DFT results

Within HSE06 hybrid DFT, orthorhombic Sc3InGaN5 (space group Imm2) (remark: without LO-TO splitting) is found to have a highest Γ-point phonon frequency of 676 1/cm.

Within HSE06 hybrid DFT, vanadium aluminum carbide MAX phase (-2% strain applied along the [11-20] axis) (remark: without LO-TO splitting) is found to have a highest Γ-point phonon frequency of 736 1/cm.

Within DFT (PBEsol), cubic Ni3PdCd8 (space group Pm-3m) (remark: without LO-TO splitting) is found to have a highest Γ-point phonon frequency of 195 1/cm.

Within DFT (PBEsol), Mn2Fe2Ni (space group I4mm) (+0.5% uniaxial strain along [001]) (remark: doubtful; without LO-TO splitting) is found to have a highest Γ-point phonon frequency of 310 1/cm.

Within r²SCAN+rVV10, trigonal Ti2SSe2Te (space group P3m1) (remark: without LO-TO splitting) is found to have a highest Γ-point phonon frequency of 347 1/cm.

CaYPd4Ga2 (space group P-6m2) was studied in MACE-MPA-0 (machine-learned potential) (remark: without LO-TO splitting), where its highest Γ-point phonon frequency equals 182 1/cm.

Within rev-vdW-DF2, La2PdCuGe2 (space group P-6m2) (remark: without LO-TO splitting) is found to have a highest Γ-point phonon frequency of 219 1/cm.

CuAu-ordered copper indium sulfide (+0.5% equibiaxial strain in (001)) was studied in PET-MAD-S 1.6+D3(BJ) (machine-learned potential) (remark: without LO-TO splitting), where its highest Γ-point phonon frequency equals 310 1/cm. When unstrained CuInS2 (I-42d) is measured, the highest zone-centre phonon is 328 cm⁻¹ (infrared spectroscopy).